Computed values

tetragonal MgTi₂Pd₃ in P4/mmm (with the lattice vectors of MgSc₂Pd₃) was studied in HISS (remark: doubtful: the cell isn't fully relaxed), where its net magnetization equals 0.44 μB/atom.
tetragonal PtPdSi in P4/nmm was studied in MACE-MPA-0 (machine-learned potential), where its softest optical mode frequency at q = 0 (negative if unstable) equals -46.78 cm-1.
tetragonal LiKSO₄ in I4̄ was studied in SCAN, where its cell volume per atom equals 15.5 Å³ per atom. When LiKSO4 (P63) is measured, the volume is 14.12 Å³/atom (diffraction).
monoclinic GaAlIn₂As₄ in P2/m was studied in r2SCAN meta-GGA, where its cell volume per atom equals 21.3 Å³ per atom.
tetragonal Er₂ScInO in P4/mmm was studied in DFT (PBEsol), where its mean nearest-neighbour distance equals 2.476 Å.
InMnVBr6 in P312 was studied in PBEsol+SOC, where its net magnetization equals 0.78 μB/atom.
tetragonal PtAuSn₄ in P4/mmm was studied in PET-OMat-S (machine-learned potential), where its cell volume per atom equals 24.8 Å³ per atom.
Within r2SCAN meta-GGA, Rb2ThAu2Te4 in C2/m is found to have a cell length a of 18.60 Å, a lattice parameter b of 4.614 Å, a unit cell dimension c of 8.420 Å, a density of 6.583 g/cm³, a mean nearest-neighbour distance of 2.987 Å and a lattice angle β of the conventional cell of 114.1 °.